Computed values

Experimentally, YSi2 (P6/mmm) has a volume of 17.53 Å³/atom (diffraction). YSi2 in P6/mmm was studied in r2SCAN, where its mean atomic volume equals 19.1 Å³ per atom.
Hf8C3N2 in C2/m was studied in r2SCAN, where its mean atomic volume equals 14.8 Å³ per atom.